Co2 Ge1 Mn2 Ni2 Sn1 (P-4m2)
functional: DFT (r2SCAN)
atomic volume: 12.9 Å3/atom

CuSe (cupric selenide) (Pbca)
functional: r2SCAN+rVV10
atomic volume: 17.7 Å3/atom
measured: CuSe (P63/mmc): volume = 19.31 Å³/atom (diffraction)

Ti2W (I4/mmm)
functional: DFT (r2SCAN)
B_0: 148 GPa

AcSnGe (actinium tin germanide) (Cmcm), (151) slab
functional: DFT (r2SCAN)
surface energy per unit area: 0.66 J/m²

Hf3 La7 Mg5 O24 Ta1 (P1), (1-10) slab
functional: DFT (r2SCAN)
surface energy per unit area: 1.37 J/m²

Pd13Si2 (P-1), (131) surface
functional: DFT (r2SCAN)
workfunction: 4.95 eV

Cs2SiSb2 (Ibam)
functional: r2SCAN+rVV10
atomic volume: 42.2 Å3/atom

Cu2Ti5O12 (copper titanium oxide) (P21/c)
functional: r2SCAN+U+rVV10
E_f: -2.72 eV/atom

CrNb14O15 (Pmmm)
functional: DFT (r2SCAN)
shear modulus of elasticity: 152 GPa
elastic modulus: 380 GPa

ScAlO3 (Pnma), (100) surface
functional: DFT (r2SCAN)
valence band maximum below the vacuum level: 7.56 eV

SrHf2N3 (P-3m1), (01-12) surface
functional: DFT (r2SCAN)
surface energy per unit area: 1.18 J/m²

Ni5Pt3 (P2/m)
functional: DFT (r2SCAN)
largest local moment: 0.98 μ_B
magnetisation μ_0M: 0.61 T
abs((N_↑ − N_↓)/(N_↑ + N_↓)) at E_F: 50 %
energy change from FM to the most stable non-FM ordering: 71 meV per magnetic atom

Zr3Au2N2 (zirconium gold nitride) (P63/mmc)
functional: DFT (r2SCAN)
E_f: -1.23 eV/atom

B1 Hf5 Si3 (P63/mcm)
functional: DFT (r2SCAN)
E_f: -0.81 eV/atom

Ba4Eu4Zn3PtO15 (P63mc)
functional: r2SCAN (on a learned potential's structures, which DFT didn't relax again where its forces were small, with any size correction from that potential's own relaxations)
remark: here with no correction for the supercell's size
O vacancy migration barrier along the lowest-energy path: 1.08 eV

intermetallic FeGa2 (P4/mmm), (101) slab
functional: DFT (r2SCAN)
workfunction: 4.51 eV